We ran MACE-MPA-0 (machine-learned potential) on YGe2TaO8 [No. 119] (remark: without LO-TO splitting) and found that its highest optical phonon frequency at Γ is 846 cm-1.

We ran PBE+D3 on AgI [Fm-3m] (remark: without LO-TO splitting) and found that its highest optical phonon frequency at Γ is 55 cm-1. When AgI (P63mc) is measured, the highest zone-centre phonon is 112 cm⁻¹ (nanostructure, Raman scattering).